Crystal; Symmetry; System; measured; Functional; Remark; Result
CaGeCl4; C2/m; -; -; vdW-DF-cx; -; formation enthalpy -1.74 eV/atom
BAs with 10% BP, doped with 10^18.92 cm⁻³ Be, grown at 900 °C with anion share 0.5 and 10^−3 bar of hydrogen, annealed at 575 °C; -; -; -; VASP (PBEsol with hybrid band edges); in holes, at the solubility limit; log10 of the doping limit in cm⁻³ 19.13
(0001)-oriented EuCuP surface; P63/mmc; -; -; RPBE; -; RPBE adsorption energy of C 3.53 eV
AlGaN:Si (Al content 89.5%, Si concentration 10^17.6 cm⁻³, T_growth = 1300 °C, Δμ(N) = −1.1 eV); -; -; -; HSE (32% exact exchange) defect energies with charge neutrality; -; "log10 of the free electron concentration in cm⁻³ 17.08; common logarithm of the number of immobile negative charges per cubic centimetre 17.12; supersaturation of the n-type dopant -0.0743 eV"
4H polytype of SiC containing 10^18.8 Al dopant atoms/cm³ after growth at 1700 °C in a 10^−1 bar hydrogen ambient with anion share 1; -; -; -; HSE06 with charged-cell correction; hydrogen from H2 or its compound with the anion, whichever gives it the lower chemical potential; acceptor depth 0.213 eV
Ag overlayer formed on Pd(100) at T = 270 K and F = 2 ML s⁻¹; -; -; -; VASP (PBE); -; "step-descent barrier 0.469 eV; log₁₀ of the island density N in cm⁻² 13.14; exposed seed area fraction after 1 ML of deposition 22.6 %; fraction of atoms exchanged into the seed layer 0.0 %"
OV⁰ in 3C-SiC with cap Ge+Ge and back C at (−2, −2, −2)% strain; -; -; -; ΔSCF r2SCAN; -; ZPL position 1.220 eV
LiBa2LuSi2; P-4m2; -; -; r2SCAN+rVV10; -; formation enthalpy -0.54 eV/atom
B2 RhAl; -; -; formation enthalpy = -212.7 kJ/mol (powder, direct synthesis calorimetry); PBE; -; formation enthalpy -1.08 eV/atom
negatively charged NV center in diamond with back-site silicon and isotopic abundances of 0.5% ¹³C and 10% ²⁹Si; -; -; -; VASP (PBE) and PyCCE; -; "mean number of nuclear memory spins per centre 0.241; Ramsey coherence time T_2* 4.38 µs; T_2 1.92 ms"
Eu2YO4Br; R-3m; -; -; r2SCAN; -; cell volume per atom 17.2 Å³ per atom
double perovskite La2MgZrO6; -; -; -; r2SCAN; -; cell volume per atom 13.3 Å³ per atom
AlN: AlN with 1 C added, and 1 Al and 2 N removed, in charge state +1, structure 92f19e; -; -; -; our DFT code (PBEsol); -; E − E_start -1.30 eV
CsCuSnBr6; P1; -; -; r2SCAN+rVV10; -; net magnetization 0.00 μB per atom
YCuSe2; C2/m; -; -; r2SCAN; -; net magnetization 0.00 μB per atom
Si: silicon with 3 H added, structure 58434e; -; -; -; r2SCAN; -; E − E_start -0.77 eV
Co2VAl; Fm-3m; -; saturation moment per atom = 0.4875 μB; r2SCAN; -; net magnetization 0.50 μB per atom
Hf3PbB; Pm-3m; (110) surface; -; r2SCAN+rVV10; -; specific surface energy 2.24 J/m2
(310)-oriented ScMo3 surface; Pm-3n; -; -; r2SCAN; -; specific surface energy 2.28 J/m2
Ag3Pd/Ag(111) at −1% strain, 200 °C; -; -; -; RPBE harmonic vibrations; -; stretching frequency ν(M–CO) at the on-top site 402 cm^-1
CuBr; P63/mmc; -; CuBr (γ, cubic, F-43m): band gap = 3.08 eV (direct, at low temperature); HSE06; -; calculated minimum direct band gap 2.09 eV
KAg2AcCl6; P-1; -; -; r2SCAN+rVV10; -; cell volume per atom 24.4 Å³ per atom
TmIr2P2; P4/nmm; -; -; r2SCAN; 4f moments left out; net magnetization 0.00 μB per atom
AgInTe2; I-42d; -; smallest direct gap = 1.12 eV (300 K, absorption), density = 6.05 g/cm³ (chalcopyrite, 298 K); r2SCANh; -; "calculated minimum direct band gap 1.07 eV; D_calc 5.85 g/cm^3"
ordered ThNI0.5Br0.5; P4mm; -; -; r2SCAN+rVV10; -; net magnetization 0.00 μB per atom
niobium-doped WS2 with a dopant concentration of 10^20 cm⁻³, grown at 1100 °C and anion share 0.3; -; -; -; VASP (PBEsol); an upper limit; log₁₀ of the charge carried by compensating defects in e per cm³ 12
Cs2BeTiO4; F-43m; -; -; r2SCAN; -; cell volume per atom 16.3 Å³ per atom
(101)-oriented ZrNbGe surface; Pnma; -; -; r2SCAN; -; work function Φ 3.80 eV
Zr2Tl2B; P-3m1; -; -; r2SCAN; -; net magnetization 0.00 μB per atom
BaPtP; P213; face: (1 1 0); -; a learned potential, on slabs that it relaxed and DFT didn't; -; "mean surface energy γ of the equilibrium morphology (slabs relaxed by ML force field, not by DFT) 0.95 J/m2; area fraction of the dominant facet family in the Wulff shape (MLIP-relaxed slabs, no DFT relaxation) 53 %; flatness of the Wulff polyhedron based on surface slabs relaxed only with a machine-learned force field 1; equilibrium crystal shape (ECS) elongation from MLFF-relaxed slabs without DFT relaxation 1; sphericity of the equilibrium crystal shape from slabs relaxed with a machine-learning potential rather than DFT 0.96; area fraction of {110} facets in the Wulff shape (MLIP-relaxed slabs, no DFT relaxation) 53 %"
diopside (CaMgSi2O6); C2/c; -; density = 3.27 g/cm³ (diopside, 298 K, natural); r2SCAN; -; "D_calc 3.27 g/cm^3; signed distance to the hull of all other phases (positive above) -16 meV/atom; cohesive energy 6.21 eV/atom"
MgCu4In; F-43m; -; -; r2SCAN; -; calculated bandgap energy 0.00 eV